| formula | space group | system | functional | result | experiment |
|---|---|---|---|---|---|
| SrYNO | P4/mmm | same cell size and shape as CaYNO | WC | average DOS within approximately ±0.2 eV of the Fermi level 0.008 states/eV per atom | - |
| La$_{3}$FeSb | P4mm | - | SCAN | average DOS within approximately ±0.2 eV of the Fermi level 0.746 states/eV per atom | - |
| GeSi$_{7}$C$_{2}$ | R3m | biaxial ε$_{∥}$ = -3%, (0001) plane | HSE03 | average DOS within approximately ±0.2 eV of the Fermi level 0.104 states/eV per atom; strain energy 20.37 meV/atom; mean in-plane stress (negative in compression) -6.234 GPa | - |
| AuAsTe$_{4}$ | C2/m | +1.5% strain along [100], no Poisson relaxation | DFT (r2SCAN) | average DOS within approximately ±0.2 eV of the Fermi level 0.512 states/eV per atom; strain energy 1.579 meV/atom; stress along the uniaxial loading direction (positive for tension) 1.237 GPa | - |
| Ir | - | -1.5% [111] uniaxial strain | MGGAC | average DOS within approximately ±0.2 eV of the Fermi level 0.882 states/eV per atom; mean Fermi speed 8.023 10⁵ m/s; polarization-averaged intraband plasma energy 10.64 eV; in-plane Drude plasma frequency 10.62 eV; c-axis unscreened plasma energy 10.68 eV; orientationally averaged ρλ figure of merit 3.793 10⁻¹⁶ Ω m² | Ir (Fm-3m): product of resistivity and mean free path = 3.8 10⁻¹⁶ Ω m² (film, 295 K, by Fuchs' model, Fuchs-Sondheimer fit of resistivity against thickness) |
| D022 NbAl$_{3}$ | - | -1% [100] uniaxial strain | MS-B86bl | average DOS within approximately ±0.2 eV of the Fermi level 0.153 states/eV per atom; mean Fermi speed 2.901 10⁵ m/s; strain energy 1.112 meV/atom; stress along the uniaxial loading direction (positive for tension) -2.145 GPa | - |
| Y$_{4}$Sb$_{2}$S$_{3}$ | P$\bar{3}$m1 | - | rVV10 | average DOS within approximately ±0.2 eV of the Fermi level 0.152 states/eV per atom; Hill shear modulus 16.29 GPa; E$_{Hill}$ 42.94 GPa; C$_{11}$ 83.91 GPa; C$_{12}$ 26.92 GPa; C$_{13}$ 23.56 GPa | - |
| Si$_{4}$Ge$_{3}$Sn | R3m | - | vdW-DF3-opt1 | average DOS within approximately ±0.2 eV of the Fermi level 0.101 states/eV per atom | - |
| NbTi$_{3}$C$_{2}$Si$_{2}$ | Pmm2 | - | r2SCAN+SOC | average DOS within approximately ±0.2 eV of the Fermi level 0.611 states/eV per atom | - |
| W$_{3}$Ru | Fm$\bar{3}$m | same cell size and shape as Nb$_{3}$Ru | r2SCAN+rVV10 | average DOS within approximately ±0.2 eV of the Fermi level 1.116 states/eV per atom; mean Fermi speed 3.889 10⁵ m/s | - |
| BaCuIn$_{3}$ | I$\bar{4}$m2 | - | DFT (PBEsol) | average DOS within approximately ±0.2 eV of the Fermi level 0.426 states/eV per atom | - |
| Nb$_{3}$In | Pm$\bar{3}$n | biaxial ε$_{∥}$ = +1%, (110) plane | DFT (r2SCAN) | average DOS within approximately ±0.2 eV of the Fermi level 1.394 states/eV per atom; strain energy -0.220 meV/atom; mean in-plane stress (negative in compression) 0.281 GPa | - |
| Y4Ga2Al | R-3m | - | r2SCAN+SOC | average DOS within approximately ±0.2 eV of the Fermi level 0.851 states/eV per atom | - |
| Y$_{3}$Ag$_{2}$ | Cmmm | - | DFT (r2SCAN) | average DOS within approximately ±0.2 eV of the Fermi level 0.859 states/eV per atom; polarization-averaged intraband plasma energy 2.636 eV; orientationally averaged ρλ figure of merit 22.54 10⁻¹⁶ Ω m² | - |
| In$_{4}$AsBi$_{3}$ | R3m | - | rVV10 | average DOS within approximately ±0.2 eV of the Fermi level 0.126 states/eV per atom | - |
| TaMo2 | Cmmm | - | DFT (PBEsol) | average DOS within approximately ±0.2 eV of the Fermi level 0.492 states/eV per atom; polarization-averaged intraband plasma energy 7.565 eV; orientationally averaged ρλ figure of merit 7.542 10⁻¹⁶ Ω m² | - |